Calculated properties

Q: What does LDA give for cubic MnS2 (001) (Pa-3, #205) (film thickness 5.5 Å)?
A: The magnetization M is 1.00 μ_B/atom.

Task: estimate the PET-MAD-S 1.6 (machine-learned potential) result for Ta2W2Mo (I4mm) (remark: without LO-TO splitting).
Answer: ω_max(Γ) 213 1/cm

Task: estimate the PBE result for hexagonal WSn2 (0001) (P6_222, #180) (film thickness 15.0 Å).
Answer: surface energy per unit area 0.79 J m-2

Task: estimate the PBEsol result for monoclinic YIn2Cu3O6 (010) (C2/m, #12) (film thickness 15.2 Å).
Answer: calculated electronic band gap 0.83 eV

Q: What does PBE give for monoclinic NbVO5 (010) (Cm, #8) (film thickness 3.7 Å)?
A: The E_vac − E_CBM is 4.38 eV.

Task: estimate the LDA result for a sheet of GeBiSbTe4 (R3m) (1 layer) (remark: doubtful).
Answer: E_vac − E_CBM 4.35 eV

Task: estimate the r2SCAN result for monoclinic ordered Mg0.375Zn0.625O (Cm, #8).
Answer: unit-cell parameter a 10.32 Å, b 6.503 Å and c-axis lattice parameter 5.631 Å

Q: What does WC give for monoclinic PbSbS2Br (100) (C2/m, #12) (film thickness 13.7 Å)?
A: The calculated Eg^dir is 0.966 eV.

Task: estimate the r2SCAN result for hexagonal Ru7B3 (P6_3mc, #186).
Answer: electronic density of states near the Fermi level (within about 0.4 eV) 0.822 states/eV per atom

Q: What does LDA give for monoclinic Ru2Rh (C2/c, #15)?
A: The unit-cell parameter a is 8.014 Å, the b is 4.630 Å, the c-axis lattice parameter is 5.012 Å, the density ρ is 12.90 g cm⁻³, the average distance from each atom to its closest neighbor is 2.614 Å and the interaxial angle β in the conventional cell is 122.4 degrees.

Task: estimate the PET-OMat-S+D3(BJ) (machine-learned potential) result for Cu3TaSe3S (R3m).
Answer: formation energy per atom -0.47 eV atom⁻¹

Q: What does PBEsol give for monoclinic SnIn (010) (C2/m, #12) (film thickness 10.1 Å)?
A: The electronic density of states near the Fermi level (within about 0.2 eV) is 0.537 states/eV per atom.

Task: estimate the PBE0@PBE result for a (101) surface slab of GeO2 (thickness ~7 Å, Se replacing the outermost O atoms).
Answer: E_vac − E_VBM 6.04 eV

Q: What does LDA give for tetragonal ordered Cd0.2Zn0.8Se (I-4m2, #119)?
A: The calculated Eg^dir is 0.671 eV.
Experimentally, Cd0.2Zn0.8Se (alloy, zincblende, F-43m) has a band gap of 2.37 eV (film, 300 K, spectroscopic ellipsometry).

Task: estimate the PBEsol result for L11 NiCu (remark: doubtful).
Answer: electronic density of states near the Fermi level (within about 0.2 eV) 0.837 states/eV per atom and spin polarization P close to the Fermi level -21.68 %

Task: estimate the r2SCAN+D3(BJ)-ATM result for orthorhombic TiTaSi4 (F222, #22).
Answer: electronic density of states near the Fermi level (within about 0.4 eV) 0.258 states/eV per atom

Task: estimate the PBEsol result for Mn2NiSi (I-4m2) (remark: doubtful).
Answer: unit-cell parameter a 3.564 Å, c-axis lattice parameter 6.813 Å, density ρ 7.547 g cm⁻³, average distance from each atom to its closest neighbor 2.465 Å and minimum distance between any two atoms 2.465 Å

Task: estimate the PBEsol result for the (010) surface of Pb3Sn2S5 (C2/m) (8.8 Å film).
Answer: surface energy per unit area 0.32 J m-2

Q: What does rigid-ion Morse (force field) give for orthorhombic TiSiO4 (Pmc2_1, #26)?
A: The volume is 19.0 Å³ per atom.

Q: What does PBE give for hexagonal Hf3P2S3 (P-62m, #189)?
A: The electronic density of states near the Fermi level (within about 0.4 eV) is 0.177 states/eV per atom.

Task: estimate the r2SCAN0+D4 result for alpha-quartz SiO2 (0001) (P3_221, #154) (film thickness 16.3 Å).
Answer: calculated electronic band gap 6.69 eV
Experimentally, bulk SiO2 (quartz, P3121) has a band gap of 9.0 eV (approximate).

Q: What does revTPSS give for a Pb dopant on a Nb site (PbNb) (next to 3 C and 3 N) in trigonal TaNb2CN2 (P3m1, #156) (1 of 8 replaced) (remark: doubtful: it includes the strain energy of another functional's geometry)?
A: The energy of substitution is 6.28 eV.

Task: estimate the PBEsol result for a freestanding sheet of Al6TeSe3S2.
Answer: average distance from each atom to its closest neighbor 2.413 Å, separation of the outermost nuclei along the surface normal 4.998 Å, unit-cell parameter a 6.433 Å and average distance from Al to its 4 nearest neighbors 2.475 Å

Q: What does PBEsol give for monoclinic GeSi2N4 (P2_1/m, #11) (remark: doubtful: it includes the strain energy of another functional's geometry)?
A: The formation energy per atom is -0.96 eV atom⁻¹.

Task: estimate the PBE+D3(BJ) result for a Si dopant on a Ga site (SiGa) in monoclinic CuGaI4 (C2/m, #12) (25% Si substitution) (remark: doubtful).
Answer: c-axis lattice parameter 7.041 Å

Task: estimate the r2SCAN result for a neutral In-on-Zn antisite in ZnInAlS4 (R3m) (28-atom cell).
Answer: calculated largest spacing between adjacent energy levels near the Fermi level 1.924 eV and calculated energy gap between occupied and unoccupied states 0.000 eV

Q: What does r2SCAN give for a neutral Ni vacancy in CoNiSi4 (P4/mmm) (24-atom cell)?
A: The electronic density of states near the Fermi level (within about 0.4 eV) is 0.214 states/eV per atom.

Task: estimate the r2SCAN+rVV10 result for a neutral vacancy on the Ti sublattice (VTi) in monoclinic ordered Hf0.5Ti0.5Si2 (P2/c, #13) (24-atom supercell, elemental reference states) (remark: doubtful: it includes the strain energy of another functional's geometry).
Answer: E_f 4.37 eV

Q: What does r2SCAN give for chalcopyrite CdSiAs2 (I-42d, #122)?
A: The formation energy per atom is -0.20 eV atom⁻¹.
Experimentally, it has a formation enthalpy of -74.5 kJ/mol, or -0.193 eV/atom.

Q: What does r2SCAN+SOC give for a (110) surface slab of LaSe (thickness ~8 Å, Pb replacing the outermost La atoms)?
A: The work function Φ is 3.88 eV.

Q: What does PBE+D3(BJ) give for Br substituting for S in Zr2Pt3S2Se8 (P-3m1) (1 in 6)?
A: The unit-cell parameter a is 3.718 Å, the c-axis lattice parameter is 27.18 Å, the average bond length at the dopant site (3 nearest neighbors) is 2.836 Å and the per-atom volume change ΔV/V0 is 1.021 %.

Q: What does r2SCAN give for tetragonal LuNi2B2C (100) (I4/mmm, #139) (film thickness 5.1 Å) (remark: doubtful: it includes the strain energy of another functional's geometry)?
A: The surface energy per unit area is 2.51 J m-2.